DFT results

GGA-PBEsol gives orthorhombic MnCo (Pmma) (at 8 GPa) a lowest optical phonon at the zone centre (negative if imaginary) of 165.5 cm⁻¹. r²SCAN+rVV10 predicts that rhombohedral BiFeB2O6 (R-3) (remark: not the ground state) has a net moment of 0.50 μB per atom. GGA-PBEsol gives monoclinic NaO2Cl (C2/c) (+1% uniaxial strain along [001], other dimensions held) a lowest optical phonon at the zone centre (negative if imaginary) of 64.07 cm⁻¹, a mean electronic relative permittivity of 2.667 and a long-wavelength refractive index (mean over directions) of 1.633. GGA-PBEsol predicts that tetragonal Ti2PdZn (I4/mmm) has an elastic constant C13 of 130.6 GPa, an elastic constant C33 of 210.5 GPa, an elastic constant C44 of 84.65 GPa, a Drude plasma energy (mean over directions) of 5.825 eV, a Drude plasma energy (in the basal plane) of 6.081 eV and a Drude plasma energy (along c) of 5.275 eV. r²SCAN gives In3PSb2 (I-4m2) a density of 5.380 g/cm³, a mean distance to the nearest neighbour of 2.718 Å, a lattice constant a of 4.482 Å, a lattice constant c of 19.02 Å and a mean distance from the P site to its 4 nearest neighbours of 2.631 Å. r²SCAN gives tetragonal ZrAgGa2 (P4/mmm) a density of states within about 0.2 eV of the Fermi level of 0.330 states/eV per atom and a mean Fermi velocity of 6.802 10⁵ m/s. HSE gives tetragonal AuPO4 (I-4) a calculated band gap of 3.31 eV. PBEsol+D3 gives N2S3O (Cc) (remark: without LO-TO splitting) a top optical phonon of 1011 cm⁻¹. GGA-PBEsol predicts that monoclinic TaW2S4 (C2/m) has an elastic Debye temperature of 384.3 K. GGA-PBEsol predicts that ZrIrZnIn (F-43m) has a volume of 17.0 Å³ per atom. r²SCAN+D3(BJ)-ATM predicts that rutile SnO2 (P42/mnm) has a mean electronic relative permittivity of 4.095 and a long-wavelength refractive index (mean over directions) of 2.024. Measurements on SnO2 (P42/mnm) find an electronic permittivity of 4.05 (average over crystal directions) and a refractive index of 1.996 (tetragonal, at 589 nm). HSE gives Cd2HgZnTe3S (Pmm2) a volume of 30.9 Å³ per atom. r²SCAN gives tetragonal ordered Mg0.2Zn0.8Te (I-4m2) a static permittivity of 9.8. SevenNet-0 (machine-learned potential) predicts that rhombohedral LuRhH6 (R-3m) has a bulk modulus of 89 GPa. HSE gives rhombohedral KLu2FeO6 (R-3) a largest spin moment on one atom of 2.808 μB. GGA-PBEsol gives Mo4CoP (I422) an elastic constant C33 of 394.0 GPa, an elastic constant C44 of 133.9 GPa, a Drude plasma energy (mean over directions) of 2.895 eV, a Drude plasma energy (in the basal plane) of 2.891 eV, a Drude plasma energy (along c) of 2.904 eV and a resistivity times mean free path, ρλ (mean over directions) of 15.54 10⁻¹⁶ Ω m².